{"formula": "TiWN2", "sg": "R-3m", "case": "at 8 GPa", "xc": "DFT-PBEsol", "average DOS within approximately ±0.2 eV of the Fermi level [states/eV per atom]": 0.502}
{"formula": "InGaS2", "sg": "P-6m2", "case": "-1.5% uniaxial strain along [0001]", "xc": "PBE+D3(BJ)", "remark": "without LO-TO splitting", "highest optical phonon frequency at Γ [cm^-1]": 333}
{"formula": "cesium peroxide", "sg": "No. 71", "xc": "DFT-PBEsol", "average electron effective mass [m_e]": 0.56}
{"formula": "α-Sn", "sg": "Fd-3m", "case": "at 0.5 GPa", "xc": "DFT-PBE", "average DOS within approximately ±0.4 eV of the Fermi level [states/eV per atom]": 0.111}
{"formula": "chalcopyrite copper indium telluride", "measured": "volume = 29.33 Å³/atom (diffraction)", "xc": "PBEsol+D3(BJ)", "atomic volume [A^3/atom]": 28}
{"formula": "ZrHfSiGe", "sg": "No. 6", "xc": "DFT-PBEsol", "average nearest-neighbor distance at the 7-coordinate Hf site [Å]": 2.772}
{"formula": "ordered In₀.₅Ga₀.₅Te", "sg": "No. 23", "case": "+2% equibiaxial strain in (010)", "xc": "DFT-PBEsol", "strain energy per atom [meV/atom]": 3.812, "average in-plane normal stress (+ tensile, − compressive) [GPa]": 1.028}
{"formula": "ZrNiSi₂", "sg": "No. 31", "case": "biaxially strained by +1.5% in the (100) plane, cell otherwise fixed", "xc": "DFT-PBE", "average DOS within approximately ±0.2 eV of the Fermi level [states/eV per atom]": 0.295, "strain energy per atom [meV/atom]": 6.239, "average in-plane normal stress (+ tensile, − compressive) [GPa]": 4.321}
{"formula": "Zn₇SeSTe₅", "sg": "No. 8", "xc": "DFT (r2SCAN)", "average electron effective mass [m_e]": 0.13}
{"formula": "Sc2AsN", "sg": "Cm", "xc": "PET-OMAD-S (machine-learned potential)", "remark": "without LO-TO splitting", "highest optical phonon frequency at Γ [cm^-1]": 584}
{"formula": "TiTaAlC", "sg": "P-3m1", "case": "P-3m1 order with 17% unlike pairs", "xc": "DFT (r2SCAN)", "average DOS within approximately ±0.4 eV of the Fermi level [states/eV per atom]": 0.323}
{"formula": "NbW2Mo", "sg": "Pm", "case": "+1.5% uniaxial strain along [100]", "xc": "DFT (r2SCAN)", "average DOS within approximately ±0.2 eV of the Fermi level [states/eV per atom]": 0.383, "avg. Fermi velocity vF [10⁵ m/s]": 7.789, "strain energy per atom [meV/atom]": 2.547, "uniaxial stress σ (positive in tension) [GPa]": 3.501}
{"formula": "Bi2O2Te", "sg": "I4/mmm", "measured": "a = 3.98, c = 12.7 Å (tetragonal layered)", "xc": "DFT-PBE", "calculated density [g cm⁻³]": 9.177, "mean nearest-neighbour (NN) spacing [Å]": 2.587, "unit cell dimension a [Å]": 4.025, "lattice parameter c [Å]": 12.90, "average nearest-neighbor distance at the 20-coordinate Te site [Å]": 3.713}
{"formula": "HfZrS₂Se₂", "case": "2D slab", "xc": "PBE0@PBE", "computed direct band gap [eV]": 2.348}
{"formula": "CuGaAsCl", "case": "sheet", "xc": "DFT-PBE", "average DOS within approximately ±0.2 eV of the Fermi level [states/eV per atom]": 0.508}
{"formula": "CsHgAs₃O₆", "sg": "No. 146", "case": "biaxially strained by +2% in the (0001) plane, cell otherwise fixed", "xc": "DFT-PBEsol", "mh* (harmonic average over directions) [m_e]": 0.945, "strain energy per atom [meV/atom]": 1.968, "average in-plane normal stress (+ tensile, − compressive) [GPa]": 0.984}
{"formula": "TiNbSi₂", "sg": "No. 71", "xc": "DFT-PBEsol", "unit cell dimension a [Å]": 3.537, "b lattice parameter [Å]": 4.479, "lattice parameter c [Å]": 7.504, "calculated density [g cm⁻³]": 5.502, "mean nearest-neighbour (NN) spacing [Å]": 2.566}
{"formula": "alpha-titanium", "sg": "No. 194", "case": "under an applied pressure of 2 GPa", "measured": "Ti (P63/mmc) at ambient pressure: volume = 17.66 Å³/atom (diffraction)", "xc": "DFT (r2SCAN)", "atomic volume [A^3/atom]": 17}
{"formula": "TlSbO3", "sg": "R-3", "xc": "r2SCAN+rVV10", "remark": "doubtful", "average electron effective mass [m_e]": 0.77}
{"formula": "Zr₃Se₄Te₂", "sg": "No. 12", "case": "under an applied pressure of 1.5 GPa", "xc": "optB88-vdW", "remark": "doubtful", "average DOS within approximately ±0.2 eV of the Fermi level [states/eV per atom]": 0.127}
{"formula": "ordered Ta₀.₅Nb₀.₅Sb", "sg": "No. 44", "xc": "DFT-PBEsol", "remark": "without LO-TO splitting", "highest optical phonon frequency at Γ [cm^-1]": 240}
{"formula": "Ge₂Fe₂O₅", "sg": "No. 164", "xc": "DFT (LDA)", "average DOS within approximately ±0.2 eV of the Fermi level [states/eV per atom]": 0.646, "spin polarisation near the Fermi level [%]": -38.09, "largest atomic spin magnetic moment [μ_B]": 3.164}
{"formula": "ordered TiGa₀.₅Al₀.₅", "sg": "No. 47", "xc": "DFT-PBE", "atomic volume [A^3/atom]": 16}
{"formula": "La2ZnTi3O10", "sg": "I-4m2", "case": "at 8 GPa", "xc": "r2SCAN+rVV10", "computed direct band gap [eV]": 2.622}